Simulation summary

We ran PET-OMAD-S (machine-learned potential) on hexagonal potassium niobium selenide (KNbSe₂) (space group P6₃/mmc, hexagonal) ((0001)-plane biaxial strain: -3%, cell clamped out of plane) and found that its lowest zone-center optical phonon frequency (negative if imaginary) is 42.95 cm^-1.
We ran PBEsol on Sc3In2AlN6 (space group P3m1) (-0.75% biaxial strain in the (0001) plane) and found that its hole effective mass (harmonic mean over directions) is 0.537 m_e, its E_strained − E_unstrained is 2.006 meV per atom and its mean biaxial stress (tension positive) is -3.657 GPa.
We ran r2SCAN+rVV10 on Al5NP2As2 (space group R3m) and found that its hole effective mass (harmonic mean over directions) is 0.330 m_e.
When unstrained Zr0.25Nb0.75 (alloy) is measured, the band gap is 0 eV (metallic, no gap). When orthorhombic ZrNb₃ intermetallic (space group Cmmm, orthorhombic) (+2.4% (001) biaxial strain) is calculated with PBEsol+SOC, the theoretical electronic band gap is 0.0 eV.
When rhombohedral Zr₂FePt₃ intermetallic (space group R3̄m, rhombohedral) is calculated with PBEsol, the spin polarization near E_F is -41.68 % and the highest spin magnetic moment among all atomic sites is 2.318 Bohr magnetons.
We ran LDA on monoclinic GeSiO₄ (space group Pc, monoclinic) (+1.5% (001) biaxial strain) and found that its unit cell dimension a is 5.050 Å, its length of lattice vector b is 5.109 Å, its length of lattice vector c is 8.554 Å, its density ρ is 3.067 g/cm^3, its ⟨d_NN⟩ is 1.640 Å and its min. Si–1NN distance is 1.621 Å.
We ran GW (G0W0@LDA) on orthorhombic Y₂Se₂HI (space group Pmm2, orthorhombic) (+3% (010) biaxial strain) and found that its theoretical electronic band gap is 0.8 eV.
We ran revPBE on trigonal gold gallium selenide (AuGaSe₂) (space group P3m1, trigonal) and found that its average DOS within approximately ±0.2 eV of the Fermi level is 0.257 states/eV per atom and its average v_F is 3.619 10⁵ m/s.
Measurements on unstrained AlH3 (R-3c) find an optical gap of 3.72 eV (powder, UV-vis diffuse reflectance absorption edge). We ran vdW-DF on orthorhombic aluminum hydride (AlH₃) (space group Pnnm, orthorhombic) (under uniaxial strain of -1% in the [100] direction) and found that its theoretical electronic band gap is 3.4 eV.
Experiment gives unstrained CdTe (F-43m) a volume of 34.01 Å³/atom (diffraction). When hexagonal CdTe (under uniaxial strain of -1.5% in the [0001] direction) is calculated with PBE+D3(BJ), the volume is 35 Å^3/atom.
We ran PBE+U on orthorhombic potassium chromium tantalum oxide (K₂CrTa₅O₁₅) (space group Cmmm, orthorhombic) and found that its unit cell dimension a is 10.27 Å, its length of lattice vector b is 15.43 Å and its length of lattice vector c is 3.883 Å.
When monoclinic titanium platinum sulfide (TiPtS₄) (space group P2/m, monoclinic) is calculated with PBE+D3(BJ), the theoretical electronic band gap is 0.3 eV.